Computed values

When Bi2Al4O9 (space group Pbam) (-1% biaxial strain in the (001) plane) is calculated with DFT (PBEsol), the lattice constant a is 7.615 Å, the length of lattice vector b is 8.070 Å, the unit-cell parameter c is 5.740 Å, the volumetric mass density is 6.307 g/cc, the average nearest-neighbor distance is 1.856 Å and the distance from aluminum to the closest atom in its first coordination shell is 1.742 Å. In the lab, Bi2Al4O9 (Pbam) shows a = 7.713, b = 8.114, c = 5.691 Å (diffraction, on the paper's own axes). In the lab, unstrained Bi2Al4O9 (Pbam) shows a density of 6220 kg/m³. When rock-salt BaSe (space group #225) (biaxial ε∥ = +0.75%, (001) plane) is calculated with GW (G0W0 from PBE), the computed minimum direct band gap is 3.287 eV. When unstrained BaSe (NaCl type, Fm-3m) is measured, the smallest direct gap is 3.66 eV (single crystal, 2 K, direct gap at X point). We ran DFT (PBE) on HfV2H4 (space group I41/a) (+1% biaxial strain in the (100) plane) and found that its D(E) averaged from about 0.4 eV below to about 0.4 eV above EF is 0.494 states/eV per atom, its energy relative to the unstrained structure is 1.143 meV/atom and its half-trace of the in-plane stress tensor (compression negative) is 2.369 GPa. We ran HSE06 hybrid DFT on 4H-SiC (space group P63mc) and found that its computed E_gap is 3.19 eV. Experiment gives SiC (P63mc) a band gap of 3.23 eV (4H, indirect). When TiSiO₄ (space group #65) is calculated with DFT (PBE) (remark: doubtful: it includes the strain energy of another functional's geometry), the ΔHf is -2.77 eV/atom. We ran DFT (PBEsol) on tetrataenite (NiFe) and found that its D(E) averaged from about 0.2 eV below to about 0.2 eV above EF is 0.627 states/eV per atom, its mean Fermi velocity ⟨vF⟩ is 4.597 10⁵ m/s, its near-EF spin polarization is -33.98 %, its polycrystalline shear modulus in the Voigt-Reuss-Hill approximation is 102.2 GPa, its polycrystalline Young's modulus (Hill) is 262.8 GPa and its elastic constant C11 is 380.4 GPa. When Re₃Mn₃In₂C₂ (space group #99) is calculated with r2SCAN meta-GGA (remark: not the ground state; doubtful: it includes the strain energy of another functional's geometry), the ΔHf is 0.18 eV/atom. When alpha-quartz GeO2 (space group P3121) (+2.4% biaxial strain in the (0001) plane, other dimensions held) is calculated with HSE06@PBE, the computed minimum direct band gap is 5.283 eV. As measured, unstrained GeO2 (hexagonal, quartz type, P3121) has a band gap of 6.6 eV. We ran DFT (PBE) on Hf₃Nb₃CrN₇ (space group #8) and found that its D(E) averaged from about 0.4 eV below to about 0.4 eV above EF is 0.321 states/eV per atom. When a free-standing 2D crystal of InTeI is calculated with DFT (PBE), the electron affinity (EA) is 4.20 eV. We ran rigid-ion Morse (force field) on GeSi2O6 (space group C2) (-1% biaxial strain in the (001) plane) and found that its energy relative to the unstrained structure is 0.638 meV/atom and its half-trace of the in-plane stress tensor (compression negative) is -0.760 GPa. We ran MACE-MPA-0 (machine-learned potential) on SrMnCoAs₂ (space group #119) and found that its cell volume per atom is 18.9 Å³ per atom. We ran r2SCAN meta-GGA on Zr₆BSnSi (space group #174) and found that its computed E_gap is 0.00 eV. We ran DFT (PBEsol) on Ta3Si (space group Pm-3n) (on the lattice of Mo3Si) and found that its D(E) averaged from about 0.2 eV below to about 0.2 eV above EF is 0.907 states/eV per atom. When SnSiO4 (space group P2) (+1.2% biaxial strain in the (100) plane) is calculated with DFT (PBEsol), the hole eff. mass (directional harmonic avg.) is 4.827 m_0, the energy relative to the unstrained structure is 0.340 meV/atom and the half-trace of the in-plane stress tensor (compression negative) is 0.613 GPa. When rutile MnF₂ (space group #136) is calculated with DFT (PBEsol) (remark: not the ground state), the net magnetization is 1.67 μ_B/atom. When Ga2NP (space group P-3m1) is calculated with r2SCAN meta-GGA, the computed E_gap is 0.00 eV. We ran DFT (PBEsol) on SrFe₂P₄O₁₄ (space group #2) (biaxial ε∥ = -3%, (001) plane) (remark: not the ground state) and found that its cell volume per atom is 11.9 Å³ per atom. Experimentally, unstrained SrFe2P4O14 (P-1) has a volume of 12.15 Å³/atom (298 K, diffraction). When gupeiite (Fe₃Si) is calculated with r2SCAN+rVV10, the D(E) averaged from about 0.2 eV below to about 0.2 eV above EF is 0.677 states/eV per atom, the mean Fermi velocity ⟨vF⟩ is 4.146 10⁵ m/s, the near-EF spin polarization is -29.19 % and the largest local spin magnetic moment μ_spin is 2.572 Bohr magnetons. In experiments on it, the ordered moment is 2.15 μB (Cu2MnAl type, for Fe, Fe II site). We ran HSE06 hybrid DFT on a sheet of As2SeS2 and found that its valence band maximum below the vacuum level is 6.34 eV. When Al₂O₃ (space group #160) is calculated with DFT (PBEsol), the relative total energy (R-3c phase taken as zero) is 108.7 meV/atom. We ran DFT (PBEsol) on ordered Ge₀.₆₂₅Si₀.₃₇₅ (space group #156) (under 6 GPa pressure) and found that its cell volume per atom is 20.5 Å³ per atom. We ran rev-vdW-DF2 on Ge₂SiC (space group #187) (under 4 GPa pressure) and found that its cell volume per atom is 15.5 Å³ per atom. When Ag₅NiSn₂ (space group #25) (under 12 GPa pressure) is calculated with vdW-DF2, the D(E) averaged from about 0.2 eV below to about 0.2 eV above EF is 0.359 states/eV per atom. We ran DFT (PBEsol) on Hf₂ZrTi₃N₆ (space group #8) and found that its D(E) averaged from about 0.4 eV below to about 0.4 eV above EF is 0.365 states/eV per atom. When ordered Ta₀.₅Nb₀.₅Co₂ (space group #187) (biaxial ε∥ = -1%, (0001) plane) is calculated with PET-OMat-S (machine-learned potential), the energy relative to the unstrained structure is 3.395 meV/atom and the half-trace of the in-plane stress tensor (compression negative) is -4.362 GPa. We ran RPBE on a sheet of Si and found that its lowest zone-centre optic mode frequency (negative when imaginary) is -143.8 cm^-1. When SnGeTe2 (space group R-3m) (+1.6% biaxial strain in the (0001) plane) is calculated with DFT (PBEsol), the cell volume per atom is 28.8 Å³ per atom. We ran r2SCAN meta-GGA on Cu₃Sn (space group #194) (uniaxial [1-100] strain of -1.5%) and found that its cell volume per atom is 14.0 Å³ per atom. When unstrained Cu3Sn (Cmcm) is measured, the volume is 14.29 Å³/atom (293 K, diffraction). When ordered Zr₀.₅Ti₀.₅O₂ (space group #119) (biaxial ε∥ = -2%, (001) plane) is calculated with rigid-ion Morse (force field) (remark: without LO-TO splitting), the ω_max(Γ) is 1016 cm^-1. As measured, unstrained Zr0.5Ti0.5O2 (alloy, Pbcn) has a highest zone-centre phonon of 799 cm⁻¹ (Raman spectroscopy). We ran EAM (force field) on CoCuAl (space group #156) (remark: doubtful: it relaxed to a cell whose proportions differ from the given one's by over 8%) and found that its bulk modulus is 83 GPa. When PdNi₃Sn₂Si₂ (space group #6) is calculated with DFT (PBEsol), the volumetric mass density is 7.950 g/cc, the average nearest-neighbor distance is 2.361 Å, the lattice constant a is 5.272 Å, the length of lattice vector b is 3.631 Å, the unit-cell parameter c is 6.285 Å and the lattice angle β of the conventional cell is 90.31 degrees.